{"formula": "U2V2O9(SeO4)2", "sg": "P-1", "xc": "r2SCAN+rVV10", "calculated density [g/cm3]": 4.87, "energy above the lowest-energy combination of other phases [meV per atom]": 37, "cohesive energy [eV per atom]": 5.39}
{"formula": "MgP2", "sg": "Pna21", "xc": "DFT-r2SCAN", "bulk modulus B [GPa]": 59}
{"formula": "SiNH", "sg": "Pca21", "xc": "r2SCAN+rVV10", "formation energy [eV per atom]": -0.77}
{"formula": "VSi2O6", "sg": "P-1", "case": "element: Li", "xc": "derived from the filling of voids (a learned potential's choice of filling)", "gravimetric capacity when filled with Li [mAh/g]": 65}
{"formula": "Sc2ZrTaOs4 (101)", "sg": "P4/mmm", "xc": "DFT-r2SCAN", "surface energy per unit area [J/m^2]": 2.96}
{"formula": "Mg6Cr2RhV9O24", "sg": "P-1", "xc": "r2SCAN+U", "calculated density [g/cm3]": 4.42, "energy above the lowest-energy combination of other phases [meV per atom]": 27}
{"formula": "Sc3Ir2Si3", "sg": "Cmcm", "xc": "DFT-r2SCAN", "formation energy [eV per atom]": -1.11}
{"formula": "Y5AgAlBi", "sg": "Fmmm", "xc": "DFT-r2SCAN", "average volume per atom [A^3/atom]": 27.6}
{"formula": "Mg8GaTe6Se3", "sg": "P1", "xc": "HSEsol", "magnetic moment [μB/atom]": 0.00}
{"formula": "Cu2Pa4O11", "sg": "C2/c", "xc": "DFT-r2SCAN", "magnetic moment [μB/atom]": 0.00}
{"formula": "Hg3In2Te2O12", "sg": "Pn-3", "xc": "r2SCAN+rVV10", "formation energy [eV per atom]": -1.10}
{"formula": "MnN", "sg": "R-3c", "xc": "DFT-r2SCAN", "calculated density [g/cm3]": 4.37, "energy above the lowest-energy combination of other phases [meV per atom]": 185, "cohesive energy [eV per atom]": 4.41, "D(EF) [per eV per atom]": 0.44}
{"formula": "Sc2HfGe3", "sg": "Cmcm", "case": "(010) surface", "xc": "DFT-r2SCAN", "surface energy per unit area [J/m^2]": 1.25}
{"formula": "ZnAl6As4Se4", "sg": "I-42m", "xc": "G0W0 with spin-orbit coupling", "theoretical VBM–CBM gap [eV]": 2.91}
{"formula": "beta-SO3 (10-3)", "sg": "P21/c", "xc": "DFT-r2SCAN", "surface energy per unit area [J/m^2]": 0.03}
{"formula": "Sr5Nb2O10", "sg": "C2", "xc": "DFT-r2SCAN", "modulus of rigidity (G) [GPa]": 50, "Young's modulus E [GPa]": 129}
{"formula": "CoAl3O6", "sg": "P2", "xc": "DFT-r2SCAN", "magnetic moment [μB/atom]": 0.00}
{"formula": "Ge(SO4)2", "sg": "P21/c", "xc": "DFT-HSE06", "average volume per atom [A^3/atom]": 11.6}
{"formula": "CsRu2Ir2Ga2As2", "sg": "P-4m2", "xc": "DFT-r2SCAN", "calculated density [g/cm3]": 9.51, "energy above the lowest-energy combination of other phases [meV per atom]": 194, "cohesive energy [eV per atom]": 4.66, "D(EF) [per eV per atom]": 0.58}
{"formula": "ZrRe2 (11-20)", "sg": "R-3m", "xc": "DFT-r2SCAN", "surface energy per unit area [J/m^2]": 2.98}
{"formula": "SrTh3Al8", "sg": "Pmmn", "xc": "DFT-r2SCAN", "formation energy [eV per atom]": -0.43}
{"formula": "tetragonal PbTiO3", "xc": "r2SCAN+rVV10", "formation energy [eV per atom]": -2.60, "experiment": "formation enthalpy = -1191 kJ/mol (single crystal, 298 K, Knudsen effusion mass spectrometry with DSC heat capacities)"}
{"formula": "PbSn2WSe5", "sg": "Pc", "xc": "HSE06+D3", "average volume per atom [A^3/atom]": 23.9}
{"formula": "PbO", "sg": "Cmcm", "xc": "HSE06+D3", "formation energy [eV per atom]": -1.00, "experiment": "PbO (phase not stated): formation enthalpy = -217.86 kJ/mol (298 K)"}
{"formula": "Cs8(SH)4(SeH)3F", "sg": "Pm", "case": "(111) surface", "xc": "r2SCAN+rVV10", "surface energy per unit area [J/m^2]": 0.27}
{"formula": "GaRhO3", "sg": "P63/mmc", "xc": "DFT-r2SCAN", "average volume per atom [A^3/atom]": 10.4}
{"formula": "W5TcAs12", "sg": "P-1", "xc": "DFT-r2SCAN", "formation energy [eV per atom]": -0.08}
{"formula": "CdGe2O5", "sg": "P-1", "xc": "DFT-HSE06", "theoretical minimum vertical gap between the valence and conduction bands [eV]": 3.77, "theoretical Eg (with SOC) [eV]": 3.61}
{"formula": "CaMg5N4", "sg": "P63/mmc", "xc": "DFT-r2SCAN", "bulk modulus B [GPa]": 103}
{"formula": "MgIn10Se10S6", "sg": "R-3m", "xc": "r2SCAN+rVV10", "formation energy [eV per atom]": -0.75}
{"formula": "CaSe2", "sg": "Pa-3", "xc": "r2SCAN+rVV10", "bulk modulus B [GPa]": 43}
{"formula": "Ta2NbN3", "sg": "P-62m", "case": "(10-11) surface, sites: 2", "xc": "RPA, on RPBE's structures", "CO adsorption energy E_ads calculated within the random-phase approximation (RPA) [eV]": -1.27}